Computed values

compound; symmetry; case; lab value; functional; calculated bandgap energy [eV]
Cl₆Cs₂InY; Fm3̄m, #225; -; -; HSE06; 3.96
Bi₄HgI₂S₂; C2/m, #12; -; -; HSE06; 1.48
Bi₂IO₄Y; P4/mmm, #123; -; -; HSE06; 2.17
HLi₄N; I4₁/a, #88; -; -; HSE06; 2.99
SnTe₅Tl₂; I4/mcm, #140; -; SnTe5Tl2 (phase not stated): band gap 0.25 eV (Seebeck curve shape); r2SCAN+rVV10; 0.00
half-Heusler LiCdAs; F-43m; -; -; r2SCAN; 0.44
CCuNSe; P6₃mc, #186; -; -; HSE06; 3.07
CsLuTe₂; R3̄m, #166; -; -; HSE06; 2.01
Au2HgAs2; Cmcm; -; -; HSE06; 0.60
Sb2TeSe2; P-3m1; -; -; HSE06; 0.80
B-Ta2O5; C2/c; -; Ta2O5 (phase not stated): band gap 4.2 eV (300 K); DD-r2SCANH with spin-orbit coupling; 5.29
CsIn₄ScTe₈; C2/m, #12; -; -; r2SCAN+rVV10; 0.99
KClF4; I4/mcm; -; -; HSE06; 5.77
BBeN₂Na; Fmmm, #69; -; -; HSE06; 4.46
scheelite-type NaTcO4; I41/a; -; -; DD-r2SCANH with spin-orbit coupling; 5.83
InMo₂O₈Rb; R3̄, #148; -; -; r2SCAN; 4.38
MoO₄Tl₂; P1̄, #2; -; -; HSE06; 4.15
β-GaSe; P63/mmc; -; band gap 2.0 eV; HSE06; 1.83
alpha-INZr; -; -; -; an optimally tuned hybrid with spin-orbit coupling; 2.90
Bi₂Rb₂SrZn; I4̄m2, #119; -; -; HSE06; 0.37
NaPb₃S₅Sb; P1, #1; -; -; HSE06; 1.31
α-Cs3Sb2Cl9; P-3m1; -; optical gap 2.86 eV (295 K, UV-vis absorption); G0W0 with spin-orbit coupling; 3.64
half-Heusler AuScSn; F4̄3m, #216; -; -; r2SCAN; 0.23
IrKS₂; R3̄m, #166; -; -; r2SCAN+rVV10; 1.50
PSn; P2/m, #10; -; -; HSE06; 0.00
ZnInPS; Pmn21; -; -; HSE06; 1.80
Be₂Pd₂Sc; I4/mmm, #139; -; -; PBEsol; 0.00
CuHfSi₂; P4/nmm, #129; -; -; r2SCAN; 0.00
Ag₂K₄O; I4/mmm, #139; -; -; HSE06; 1.63
Rb2NaAs; Cmcm; -; -; HSE06; 0.61
Ra2BiNbO6; I4/m; start: r²SCAN; -; GW (G0W0 from r2SCAN); 3.65
Bi₂K₄Li; R3̄m, #166; -; -; PBE; 0.00